DFT results

Formula & Space group & Case & expt. & Theory & Result \\
\hline
SrAgAl6 & P4/mmm & Zn substituting for Ag, 1 in 4 & - & PET-OMAD-S (machine-learned potential) & substitution energy E$_{sub}$ 0.3 eV \\
Ga7Te10 & R32 & - & formation enthalpy -958 kJ/mol (relying on a tabulated enthalpy of Ga₂Te₃, at 298 K, by the electromotive force method) & HSE06 & E$_{f}$ -0.4 eV per atom \\
tetragonal germanium (Ge) & I4/mmm & - & - & PBEsol & calculated band gap 0.0 eV \\
monoclinic ZnMg$_{2}$O$_{3}$ & P2/m & - & - & HSE06 & E$_{f}$ -2.4 eV per atom \\
orthorhombic GaNi$_{2}$AgF$_{8}$ & Cmmm & neutral vacant fluorine site (3-fold site), 24-site supercell & - & rMS-RPBEl & total spin magnetic moment of the cell 7 Bohr magnetons; largest on-site spin moment 1.719 Bohr magnetons \\
Sc3Au2AlZn3 & Cm & - & - & r2SCAN+SOC & average volume per atom 18 A^3/atom \\
4H-silicon carbide & - & rhodium substituting for silicon (site 2 of 2), 1 out of 16 & - & PET-OMat-S+D3(BJ) (machine-learned potential) & substitution energy E$_{sub}$ 4.2 eV \\
Sr4Pd6Zn2Al7Ga & I-42m & - & - & r²SCAN & calculated band gap 0.0 eV \\